PBE+D3(BJ) gives NbW$_{3}$Se$_{5}$Te$_{3}$ [Cm, monoclinic] (+3% (100) biaxial strain) a cell parameter a of 26.32 Å, a length of lattice vector b of 3.501 Å, a c of 6.063 Å, a density of 8.688 g/cm^3, a nearest-neighbor distance averaged over all atoms of 2.606 Å and a minimum first-shell distance around Te of 2.724 Å. DFT-PBE gives DyGaO$_{3}$ [R3c, rhombohedral] a density of 7.897 g/cm^3, a nearest-neighbor distance averaged over all atoms of 2.025 Å, a cell parameter a of 5.469 Å, a c of 13.65 Å and an average of the 6 shortest interatomic distances from the Dy site of 2.327 Å. Experimentally, unstrained SiC (R3m) has a volume of 10.33 Å³/atom (diffraction). PET-OMat-S (machine-learned potential) gives SiC [P3m1, trigonal] ([0001] axis strained uniaxially by +3%) an atomic volume of 11 Å³ per atom. DFT-PBE predicts that La$_{3}$Co$_{8}$B$_{2}$Si$_{4}$ [Fmmm, orthorhombic] has a net magnetic moment μ of 0.0 μ_B/atom. DFT-PBEsol gives WMoSi4 [P2] an atomic volume of 13 Å³ per atom. DFT (r2SCAN) predicts that PtPdNi$_{2}$Si$_{4}$ [Pm, monoclinic] has a N(E) within ~0.2 eV of E$_{F}$ of 0.309 states/eV per atom. SevenNet-l3i5 (machine-learned potential) predicts that Li$_{2}$C$_{3}$ [C2/m, monoclinic] has a formation energy from the elements of 0.2 eV per atom. Experimentally, FeF2 (P42/mnm) has an ordered moment of 4 μB (for Fe, 23 K). DFT-PBEsol predicts that rutile FeF$_{2}$ has a largest atomic spin magnetic moment of 3.579 μB. DFT (r2SCAN) gives FePt3Ni2 [P2/m] (remark: doubtful: it includes the strain energy of another functional's geometry) a formation energy from the elements of -0.2 eV per atom. PET-MAD-S 1.6 (machine-learned potential) predicts that CdAl$_{2}$HfO$_{6}$ [P$\bar{3}$m1, trigonal] has an atomic volume of 11 Å³ per atom. DFT (r2SCAN) gives LiFe2Ni3O8 [R3m] a net magnetic moment μ of 0.2 μ_B/atom. DFT (r2SCAN) predicts that CoNiSi$_{4}$ [R$\bar{3}$m, rhombohedral] (+3% [0001] uniaxial strain, lateral dimensions fixed) has a calculated energy gap of 0.0 eV. r2SCAN+D3(BJ) predicts that PbHgS2 [R3m] (at 3 GPa) has an atomic volume of 22 Å³ per atom. DFT-PBEsol predicts that KBiO$_{2}$ [R$\bar{3}$m, rhombohedral] has a calculated energy gap of 0.9 eV. PET-OMat-S (machine-learned potential) gives Co$_{3}$Ge$_{2}$ [P$\bar{6}$m2, hexagonal] an atomic volume of 13 Å³ per atom. DFT-PBEsol gives ordered Sc$_{0.5}$Ga$_{0.5}$N [R3m, rhombohedral] (pressure: 1.5 GPa) an atomic volume of 13 Å³ per atom.